Calculated properties

When Pr2Cu2Ag (Cmmm) is calculated with r2SCAN, the atomic volume is 22.5 A^3/atom.
We ran r2SCAN+rVV10 on hexagonal AsBCa3O3 (P6_3/mmc, hexagonal) and found that its atomic volume is 16.7 A^3/atom.
We ran r2SCAN on orthorhombic Mg5Rh6Sb (Immm, orthorhombic) and found that its atomic volume is 15.0 A^3/atom.
We ran r2SCAN on monoclinic NbO4Sm (C2/c, monoclinic) and found that its atomic volume is 12.9 A^3/atom.
When rhombohedral F6PbSi (R-3, rhombohedral) is calculated with r2SCAN, the atomic volume is 13.6 A^3/atom.
When tetragonal AsCu3S4 is calculated with r2SCAN, the atomic volume is 18.1 A^3/atom. Experimentally, AsCu3S4 (Pmn21) has a volume of 18.46 Å³/atom (diffraction).
We ran r2SCAN on rhombohedral BBrN2Sr2 (R-3m, rhombohedral) and found that its atomic volume is 21.7 A^3/atom.
We ran r2SCAN on LaAsS3 (Pna21) and found that its atomic volume is 23.9 A^3/atom.
When orthorhombic ordered Sc0.25Al0.75N (Amm2, orthorhombic) is calculated with r2SCAN, the atomic volume is 11.4 A^3/atom.
When chalcopyrite As2GeMg is calculated with r2SCAN+rVV10, the atomic volume is 24.4 A^3/atom.
We ran r2SCAN+rVV10 on rhombohedral Ca5S8Y3 (R-3m, rhombohedral) and found that its atomic volume is 21.9 A^3/atom.
When rhombohedral BrCa4FN2 (R-3m, rhombohedral) is calculated with r2SCAN, the atomic volume is 17.8 A^3/atom.
When CdZnTeS (R3m) is calculated with r2SCAN+rVV10, the atomic volume is 26.5 A^3/atom.
We ran r2SCAN+rVV10 on triclinic BLi2NaO8P2 (P-1, triclinic) and found that its atomic volume is 10.3 A^3/atom. As measured, it has a volume of 10.50 Å³/atom (293 K, diffraction).
We ran r2SCAN+U on orthorhombic CuO2Rb (Cmcm, orthorhombic) and found that its atomic volume is 19.4 A^3/atom. As measured, CuO2Rb (Cmcm) has a volume of 19.50 Å³/atom (diffraction).
We ran r2SCAN on tetragonal LaO4V and found that its atomic volume is 15.2 A^3/atom. When LaO4V (P21/c) is measured, the volume is 13.91 Å³/atom (diffraction).
We ran r2SCAN on kotoite-type B2Mg3O6 and found that its atomic volume is 9.3 A^3/atom. Experimentally, it has a volume of 9.29 Å³/atom (diffraction).
We ran r2SCAN on hexagonal Ga2Mn3SiTm3 (P-62m, hexagonal) and found that its atomic volume is 19.2 A^3/atom. Experiment gives it a volume of 19.05 Å³/atom (diffraction).
When orthorhombic Al2N4Sr3 (Pnna, orthorhombic) is calculated with r2SCAN, the atomic volume is 15.7 A^3/atom.
We ran r2SCAN+rVV10 on wurtzite AsGa and found that its atomic volume is 22.5 A^3/atom. In experiments on AsGa (F-43m), the volume is 22.59 Å³/atom (diffraction).
We ran r2SCAN on tetragonal Ga2SSi (I-42d, tetragonal) and found that its atomic volume is 21.5 A^3/atom.
We ran r2SCAN+rVV10 on tetragonal AsCuIn2S2 (I-4m2, tetragonal) and found that its atomic volume is 23.2 A^3/atom.
When rhombohedral C2CrTi (R-3m, rhombohedral) is calculated with PBEsol, the atomic volume is 8.9 A^3/atom.
We ran r2SCAN on tetragonal KO3 (I4/mcm, tetragonal) and found that its atomic volume is 16.4 A^3/atom. When it is measured, the volume is 16.35 Å³/atom (diffraction).
When Li6MoN4 (P42/nmc) is calculated with r2SCAN+rVV10, the atomic volume is 9.7 A^3/atom.
We ran r2SCAN on tetragonal B2FeRh5Ti2 (P4/mbm, tetragonal) and found that its atomic volume is 12.5 A^3/atom.
When hexagonal AsK3 (P6_3/mmc, hexagonal) is calculated with r2SCAN+rVV10, the atomic volume is 36.4 A^3/atom. Experimentally, AsK3 (P63/mmc) has a volume of 36.99 Å³/atom (diffraction).
We ran r2SCAN+rVV10 on hexagonal BiInO2 (P6_3/mmc, hexagonal) and found that its atomic volume is 16.6 A^3/atom.
We ran r2SCAN on hexagonal Al3C6Zr4 (P6_3/mmc, hexagonal) and found that its atomic volume is 12.3 A^3/atom.
When tetragonal Ag2GeTe4Zn (I-4, tetragonal) is calculated with HSE06, the atomic volume is 30.8 A^3/atom.
When monoclinic FeO7P2Rb (P2_1/c, monoclinic) is calculated with r2SCAN+U, the atomic volume is 13.7 A^3/atom. Experiment gives it a volume of 13.55 Å³/atom (293 K, diffraction).
We ran r2SCAN+rVV10 on tetragonal GeIn2Te4 (I-4, tetragonal) and found that its atomic volume is 36.1 A^3/atom.